Simulation summary

Crystal	Symmetry	Case	Theory	Remark	Cell volume per atom [Å^3/atom]	measured
FeAsTe	P21/c	-	r²SCAN	-	17.9	-
YLuCo4Ge4	Cmmm	-	GGA-PBEsol	-	15.0	-
S	Cmcm	pressurized to 6 GPa	HSE06+D3	-	19.4	S (Fddd) at ambient pressure: volume = 25.76 Å³/atom (298 K, diffraction)
MgInBr2Cl	P4/mmm	+3% uniaxial strain along [110]	LAK	-	28.9	-
isoferroplatinum (FePt3)	-	(001)-plane biaxial strain: -1.6%	PET-OMat-S (machine-learned potential)	not the ground state	14.7	unstrained FePt3 (Pm-3m): volume = 14.42 Å³/atom (diffraction)
Zr3S2Se4	P-3m1	-	rVV10	-	25.1	-
Mo3Rh	Immm	-	LDA	-	14.7	-
BaCu3In	I4mm	-	GGA-PBEsol	-	20.6	-
LuBiO4	P2/c	-	MACE-MPA-0 (machine-learned potential)	-	13.2	-
Ni4InSn7	P-43m	-	SCAN	-	19.6	-
BaSeS	Cmcm	-	r2SCAN+D3(BJ)	-	30.2	-
Ag2CdSiSeTe3	Cm	-1.2% biaxial strain in the (100) plane	HISS	-	29.4	-
Sb2Te2S	C2/m	-	HSE06+D3(BJ)	-	27.5	-
BaYF5	P4/mmm	(001)-plane biaxial strain: -2.25%	GGA-PBEsol	-	13.5	-
TaMoRu3Co3	P4mm	-	SevenNet-0 (machine-learned potential)	-	13.3	-
SrAg2S2	P-3m1	-	HSE	-	22.4	-
CaGa2O4	Fd-3m	-	GGA-PBEsol	-	11.7	CaGa2O4 (P21/c): volume = 13.29 Å³/atom (diffraction)
MgYScAu2	I-4m2	-	GGA-PBEsol	-	21.7	-
ordered Mg0.25Zn0.75ZrRh	I4mm	-1.6% uniaxial strain parallel to [001]	HSE12s	-	16.6	-
ordered Ba0.5Sr0.5SO4	R-3	pressurized to 10 GPa	PBEsol0+SOC	-	12.3	-
Na2ZnSnS4	I-42m	-	PET-OMat-S (machine-learned potential)	-	25.6	-
SrPdH4	Immm	-	GGA-PBEsol	-	11.8	-
YNi2Si2	I4/mmm	(110)-plane biaxial strain: -1%	r²SCAN	-	14.6	unstrained YNi2Si2 (I4/mmm): volume = 14.97 Å³/atom (diffraction)
V6CuNi	Pm-3	-	HSE12	-	12.4	-
LaPt	P63/mmc	-	HSEsol	-	25.8	-
BaIr2BP	I4mm	-	r2SCAN+D3(BJ)-ATM	-	18.5	-
In2Au2Pd	P-3m1	-	GGA-PBEsol	-	20.0	-
TaNiCo3Cu	R3m	-	EAM (force field)	-	12.3	-
Ca6Se5	C2/m	-	LDA	-	26.4	-
NaCl-type SrO	-	(001)-plane biaxial strain: -1.6%	GGA-PBEsol	-	16.5	unstrained SrO (Fm-3m): volume = 17.01 Å³/atom (diffraction)
Li3YSb2	P-3m1	-	r²SCAN	-	21.3	-
ordered Fe2Sb0.75As0.25	I4mm	-	HSE	-	16.3	-